DFT results

1. NbAlMg4O8 in F-43m, neutral V_Al defect, simulation box of 56 atoms: HSE calculated largest spacing between adjacent energy levels near the Fermi level 2.601 eV, calculated HOMO-LUMO energy gap ΔEHL 1.028 eV, net μ_spin per cell 3 μB, largest single-site spin moment (m_max) 0.565 μB
2. SbBO3, P_Sb defect in a sheet, sublattice concentration 1/6: HISS calculated largest spacing between adjacent energy levels near the Fermi level 5.324 eV, calculated HOMO-LUMO energy gap ΔEHL 5.324 eV
3. Zn6MgTe7 in R3m, neutral V_Zn defect (site 2 of 6), simulation box of 42 atoms: AM05 calculated largest spacing between adjacent energy levels near the Fermi level 1.037 eV, calculated HOMO-LUMO energy gap ΔEHL 0.000 eV
4. RbLi2SbSe4 in I-42m, neutral Sb vacancy, 64-atom cell: HSE calculated largest spacing between adjacent energy levels near the Fermi level 1.915 eV, calculated HOMO-LUMO energy gap ΔEHL 0.000 eV
5. GaIn3Se3S, Zn_Ga defect in a sheet, sublattice concentration 1/4: HSE calculated largest spacing between adjacent energy levels near the Fermi level 1.293 eV, calculated HOMO-LUMO energy gap ΔEHL 0.829 eV, net μ_spin per cell 1 μB, largest single-site spin moment (m_max) 0.147 μB
6. wolframite-type MoMgO4, Sc_Mg defect, sublattice concentration 1/4: M05 calculated largest spacing between adjacent energy levels near the Fermi level 2.907 eV, calculated HOMO-LUMO energy gap ΔEHL 1.590 eV, net μ_spin per cell 1 μB, largest single-site spin moment (m_max) 0.704 μB [experiment: undoped MoMgO4 (C2/m): band gap = 4.97 eV (single crystal, optical absorption edge)]
7. delafossite CuYO2 in R-3m, Li_Cu defect, sublattice concentration 1/13: r2SCAN+D3(BJ) calculated largest spacing between adjacent energy levels near the Fermi level 2.996 eV, calculated HOMO-LUMO energy gap ΔEHL 2.996 eV [experiment: undoped CuYO2 (phase not stated): optical gap = 3.5 eV]
8. MoW3Se7Te in Pm, Sb_Se defect (site 5 of 7), sublattice concentration 1/28: rVV10 calculated largest spacing between adjacent energy levels near the Fermi level 0.699 eV, calculated HOMO-LUMO energy gap ΔEHL 0.000 eV
9. AlB2P2As in Cmc2_1, neutral B_As defect, simulation box of 72 atoms: optB88-vdW calculated largest spacing between adjacent energy levels near the Fermi level 0.364 eV, calculated HOMO-LUMO energy gap ΔEHL 0.000 eV
10. TlMgKSiTe4 in I222, Br_Te defect, sublattice concentration 1/16: GGA-PBEsol (remark: doubtful) calculated largest spacing between adjacent energy levels near the Fermi level 0.672 eV
11. K2RbP in Fm-3m, Bi_P defect, sublattice concentration 1/8: HSE calculated largest spacing between adjacent energy levels near the Fermi level 1.481 eV, calculated HOMO-LUMO energy gap ΔEHL 1.481 eV
12. ε-InSe in P-6m2, Re substituting for In (site 2 of 2), 1 in 16: DD-r2SCANH (remark: doubtful: the moment doesn't fit the electron count, so bands are partly filled on this k-mesh) calculated largest spacing between adjacent energy levels near the Fermi level 0.640 eV, calculated HOMO-LUMO energy gap ΔEHL 0.000 eV, net μ_spin per cell 1.5 μB, largest single-site spin moment (m_max) 0.986 μB [experiment: undoped InSe (P-6m2): band gap = 1.31 eV (4 K, near-band-edge photoluminescence peak)]